First-principles data

We ran r2SCAN meta-GGA on Lu$_3$OZr (space group Pm$\bar{3}$m) (remark: without LO-TO splitting) and found that its ω$_{max}$(Γ) is 321 cm-1.

We ran r2SCAN meta-GGA on CaO$_5$V$_2$ (space group Pmmn) (remark: without LO-TO splitting) and found that its ω$_{max}$(Γ) is 943 cm-1. Experiment gives CaO5V2 (Pmmn) a highest zone-centre phonon of 956 cm⁻¹ (unpolarized infrared reflectivity).

When NbTa$_2$W$_3$ (space group Cmm2) is calculated with DFT (PBEsol) (remark: without LO-TO splitting), the ω$_{max}$(Γ) is 216 cm-1.

When Cs$_2$I$_4$InTl (space group P2/m) is calculated with DFT-LDA (remark: without LO-TO splitting), the ω$_{max}$(Γ) is 78 cm-1.

When I$_4$InNaRb$_2$ (space group P2/m) (+0.75% (100) biaxial strain) is calculated with r2SCAN meta-GGA (remark: without LO-TO splitting), the ω$_{max}$(Γ) is 110 cm-1.

We ran DFT (PBEsol) on GaNi$_2$Y$_2$ (space group Immm) (+1.5% biaxial (001) strain at constant perpendicular cell length) (remark: without LO-TO splitting) and found that its ω$_{max}$(Γ) is 194 cm-1.

When AlGeP (space group P3m1) is calculated with HSE06 hybrid DFT (remark: without LO-TO splitting), the ω$_{max}$(Γ) is 445 cm-1.

When GaHfIn$_2$ (space group I$\bar{4}$m2) (in the unit cell of HfIn$_2$Al) is calculated with r2SCAN meta-GGA (remark: without LO-TO splitting), the ω$_{max}$(Γ) is 175 cm-1.

When Zn6Te5S (space group Cm) (-1% biaxial strain in the (001) plane) is calculated with rVV10 (remark: without LO-TO splitting), the ω$_{max}$(Γ) is 265 cm-1.

We ran DFT (PBEsol) on caesium hafnium chloride (Cs$_2$HfCl$_6$) (space group Fm$\bar{3}$m) (remark: without LO-TO splitting) and found that its ω$_{max}$(Γ) is 323 cm-1.

When Cl$_6$In$_2$Pb (space group R3) (in the unit cell of In$_2$PbBr$_6$) is calculated with r2SCAN meta-GGA (remark: without LO-TO splitting), the ω$_{max}$(Γ) is 259 cm-1.

We ran rev-vdW-DF2 on NiScSn (space group F$\bar{4}$3m) (remark: without LO-TO splitting) and found that its ω$_{max}$(Γ) is 224 cm-1.

When CuGeSr (space group I4$_1$md) is calculated with PET-MAD-S 1.6 (machine-learned potential) (remark: without LO-TO splitting), the ω$_{max}$(Γ) is 194 cm-1.

We ran PET-OMat-S (machine-learned potential) on AgCaGaLa (space group F$\bar{4}$3m) (remark: without LO-TO splitting) and found that its ω$_{max}$(Γ) is 164 cm-1.

When BaCuZnSn (space group R3m) is calculated with DFT (PBEsol) (remark: without LO-TO splitting), the ω$_{max}$(Γ) is 192 cm-1.

We ran r2SCAN meta-GGA on cadmium monoxide (CdO) (space group I4/m) (remark: without LO-TO splitting) and found that its ω$_{max}$(Γ) is 555 cm-1. Experimentally, CdO (rocksalt, Fm-3m) has a highest zone-centre phonon of 262 cm⁻¹ (infrared measurements).

When FeIr$_2$Rh (space group I$\bar{4}$m2) (pressurized to 2 GPa) is calculated with PET-OMat-S (machine-learned potential) (remark: without LO-TO splitting), the ω$_{max}$(Γ) is 223 cm-1.

We ran r2SCAN meta-GGA on AlO$_6$ScSr$_2$ (space group Fm$\bar{3}$m) (remark: without LO-TO splitting) and found that its ω$_{max}$(Γ) is 734 cm-1.

We ran DFT (PBEsol) on Ba2IrH5 (space group I4mm) (remark: without LO-TO splitting) and found that its ω$_{max}$(Γ) is 1918 cm-1.

When CCaInY$_2$ (space group P4/mmm) is calculated with DFT (PBEsol) (remark: without LO-TO splitting), the ω$_{max}$(Γ) is 341 cm-1.

When C$_5$Si$_2$Ta$_2$Ti (space group P3m1) (-3% (11$\bar{2}$0) biaxial strain) is calculated with r2SCAN meta-GGA (remark: without LO-TO splitting), the ω$_{max}$(Γ) is 821 cm-1.

We ran HSE06 hybrid DFT on AsBaNi (space group P$\bar{6}$m2) (remark: without LO-TO splitting) and found that its ω$_{max}$(Γ) is 224 cm-1.

We ran r2SCAN+rVV10 on Sn2PtSe6 (space group P-31m) (+0.75% biaxial strain in the (0001) plane) (remark: without LO-TO splitting) and found that its ω$_{max}$(Γ) is 235 cm-1.

When IrKTe$_2$ (space group P$\bar{3}$m1) is calculated with LDA+SOC (remark: without LO-TO splitting), the ω$_{max}$(Γ) is 188 cm-1.

When MoP (space group P63/mmc) is calculated with DFT (PBEsol) (remark: without LO-TO splitting), the ω$_{max}$(Γ) is 458 cm-1. When MoP (P-6m2) is measured, the highest zone-centre phonon is 409 cm⁻¹ (single crystal, Raman at room temperature).

When C$_5$Si$_4$Sn (space group I$\bar{4}$) is calculated with r2SCAN meta-GGA (remark: without LO-TO splitting), the ω$_{max}$(Γ) is 829 cm-1.

We ran DFT (PBEsol) on CuGa$_2$Sc (space group R$\bar{3}$m) (remark: without LO-TO splitting) and found that its ω$_{max}$(Γ) is 245 cm-1.

We ran PET-MAD-S 1.6 (machine-learned potential) on ZrAl2 (space group P6/mmm) (-3% uniaxial strain along [1-100]) (remark: without LO-TO splitting) and found that its ω$_{max}$(Γ) is 434 cm-1.

We ran DFT (PBEsol) on zinc-blende GaN (space group F-43m) (+4.5% shear strain between [110] and [001]) (remark: without LO-TO splitting) and found that its ω$_{max}$(Γ) is 547 cm-1. In the lab, unstrained GaN (F-43m) shows a highest zone-centre phonon of 552 cm⁻¹.

We ran DFT (PBEsol) on zinc-blende ZnS (space group F-43m) (remark: without LO-TO splitting) and found that its ω$_{max}$(Γ) is 280 cm-1. When it is measured, the highest zone-centre phonon is 277 cm⁻¹ (Raman scattering at room temperature).

We ran HSE06 hybrid DFT on ScCu4Au (space group F-43m) (remark: without LO-TO splitting) and found that its ω$_{max}$(Γ) is 307 cm-1.

When Br$_5$Cs$_4$Tl (space group I4) (-0.5% (001) biaxial strain) is calculated with r2SCAN meta-GGA (remark: without LO-TO splitting), the ω$_{max}$(Γ) is 88 cm-1.